MACE-MPA-0+D3(BJ) (machine-learned potential) predicts that TiSiO₄ (P6₃mc) (under biaxial strain of +0.5% in the (0001) plane) has an elastic strain energy of 0.477 meV atom⁻¹ and a mean in-plane stress (negative in compression) of 0.738 GPa.

MACE-MPA-0 (machine-learned potential) predicts that Cd2AlNbS6 (R3) has an elastic modulus C11 of 106.6 GPa, an elastic modulus C12 of 61.05 GPa, an elastic modulus C13 of 36.18 GPa, an elastic modulus C33 of 80.41 GPa and an elastic modulus C44 of 2.85 GPa.

DFT (PBE) gives Ta₂NbCN₂ (Pm) (+2.25% [010] uniaxial strain) an atomic volume of 12 Å³/atom.

r²SCAN+D3(BJ) gives NbSSe (R3m) (remark: doubtful) an atomic volume of 21 Å³/atom.

rev-vdW-DF2 gives AlNbSb₂Cl₂ (P2/m) a DOS near EF (about ±0.2 eV) of 0.640 states/eV per atom.

WC gives CuZnS₂ (P3m1) (under biaxial strain of +3% in the (0001) plane) a theoretical band gap of 0.0 eV.

DFT (r2SCAN) gives CaPd₅ (P6/mmm) (under biaxial strain of +1.6% in the (0001) plane) an atomic volume of 18 Å³/atom. Experiment gives unstrained CaPd5 (P6/mmm) a volume of 16.15 Å³/atom (diffraction).

PET-OMat-S (machine-learned potential) predicts that PdCoSi2 (Pmc21) has an E_f of -0.5 eV per atom.